Simulation summary

| compound | symmetry | case | theory | remark | atomic volume [Å³/atom] | expt. |
|---|---|---|---|---|---|---|
| Sr2FeH6 | Fm-3m, #225 | - | MACE-MPA-0 (machine-learned potential) | - | 11.3 | - |
| PtAgPb | Imma, #74 | - | PBE | - | 20.9 | - |
| NiPd | Pm-3m, #221 | - | PBE | - | 13.3 | - |
| TiHfCN | R3m | - | r2SCAN | - | 11.0 | - |
| MnFePd6 | P4/mmm, #123 | - | optB86b-vdW | - | 14.5 | - |
| Cu3Au-type Pd3Mn | - | - | PBE | - | 15.1 | Pd3Mn (I4/mmm): volume 14.83 Å³/atom (diffraction) |
| θ-Al2O3 | C2/m, #12 | - | rigid-ion Morse (force field) | - | 8.9 | volume 9.37 Å³/atom (diffraction) |
| cubic perovskite BaRuO3 | Pm-3m, #221 | - | MACE-MPA-0 (machine-learned potential) | - | 13.4 | BaRuO3 (R-3m): volume 13.78 Å³/atom (diffraction) |
| NiAgAl2 | R3m | +1.5% biaxial strain in the (0001) plane | EAM (force field) | doubtful: it relaxed to a cell whose proportions differ from the given one's by over 8% | 15.7 | - |
| kochkarite (PbBi4Te7) | P-3m1 | -1.5% biaxial strain in the (0001) plane | GFN1-xTB (tight binding) | - | 30.0 | - |
| TaWCN | R3m, #160 | - | PET-MAD-S 1.6 (machine-learned potential) | - | 10.8 | - |
| Ti3WC4 | Pm-3m | - | MACE-MPA-0 (machine-learned potential) | - | 10.1 | - |